Simulation summary

r2SCAN predicts that a sheet of ScAlCl6 (+1.5% biaxial strain in its plane) has a calculated smallest valence-to-conduction band gap at the same k-point of 4.336 eV.
PBEsol+U gives Ge3PbSSe3 (Cm, no. 8) an average volume per atom of 22.9 A^3/atom.
HSE06 predicts that Se4TaTe2W2 (P3m1, no. 156) (constrained to the W2VSe4Te2 lattice) has a density of states N(E) averaged over approximately EF ± 0.2 eV of 0.454 states/eV per atom.
r2SCAN gives Ni2P2Sr (I4/mmm, no. 139) (+1.2% equibiaxial strain in (110)) an out-of-plane strain normal to (110) of -1.104 %.
r2SCAN+D3(BJ) predicts that O6Se2Zr (P-3m1, no. 164) has a formation energy per atom of -1.80 eV per atom. When O6Se2Zr (phase not stated) is measured, the formation enthalpy is -1609.5 kJ/mol (298.15 K, HF solution calorimetry).
r2SCAN predicts that beta-W-type InNb3 (+2% biaxial (001) strain at constant perpendicular cell length) has a calculated energy gap of 0.00 eV. Measurements on unstrained InNb3 (Pm-3n) find a band gap of 0 eV (a metal, no gap).
WC gives Ag2HgSe3SiTe (Cm, no. 8) (remark: doubtful: it includes the strain energy of another functional's geometry) a formation energy per atom of -0.18 eV per atom.
HSE12+SOC predicts that CuTa2Sb3 (P-4m2) has a calculated energy gap of 0.00 eV.